First-principles data

PET-OMat-S (machine-learned potential) gives Ni9ZnIn2 in P4/mmm (remark: without LO-TO splitting) a top zone-centre optical mode of 260 cm-1. PET-OMat-S (machine-learned potential) predicts that Ag1 Al1 C2 Nb4 in P-6m2 has a minimum optical phonon frequency ω_min at the Γ point (imaginary modes negative) of 62.17 cm-1. PET-OMat-S (machine-learned potential) predicts that Ti2MnIr2PdIn2 in P-4m2 has a formation energy from the elements of -0.4 eV per atom. DFT-PBEsol predicts that Co5 Fe2 Ni1 in I4/mmm has a volume of 11 Å³ per atom. hybrid DFT (HSE06) gives thortveitite-type In2Ge2O7 in C2/m ([001], [010] shear strain component = +4.5%) a calculated E_g^dir of 3.869 eV, a hole conductivity effective mass (directional harmonic mean) of 1.362 m₀, a strain-induced change in total energy of 5.818 meV per atom and a τ of 3.185 GPa. As measured, unstrained In2Ge2O7 (C2/m) has a band gap of 4.43 eV. r²SCAN+rVV10 predicts that Al4 As1 B2 N5 in P3m1 has a calculated E_g of 0.0 eV. DFT (r2SCAN) gives Ba3 Ge1 O1 in Pnma ([001], [100] shear strain component = +3.6%) a calculated E_g of 0.5 eV. When unstrained Ba3 Ge1 O1 (orthorhombic inverse perovskite, Pnma) is measured, the band gap is 0.58 eV (ceramic, 300 K, diffuse reflectance). DFT-PBEsol gives Ag10 Hf1 Ti1 in I4/mmm (+0.5% [001] uniaxial strain) an electronic density of states near the Fermi level (within about 0.4 eV) of 0.558 states/eV per atom, a strain-induced change in total energy of 0.112 meV per atom and a σ (uniaxial, tension positive) of 0.339 GPa. r²SCAN+rVV10 predicts that TaVSSe3 in P3m1 (remark: doubtful) has a formation energy from the elements of -1.0 eV per atom. SevenNet-0 (machine-learned potential) gives Al5 Co1 Ni4 in P3m1 (4 GPa) a volume of 13 Å³ per atom. DFT-PBEsol gives Ag1 Sb1 Te2 in Amm2 (fixed AuSbTe2 cell) a calculated E_g of 0.0 eV. As measured, unstrained Ag1 Sb1 Te2 (alloy, Fm-3m) has a band gap of 0.3 eV (optical reflectance). DFT-PBEsol gives Np in P4/nmm ((001) biaxial strain, ε_∥ = +3%, ε_⊥ = 0) a minimum optical phonon frequency ω_min at the Γ point (imaginary modes negative) of 64.96 cm-1.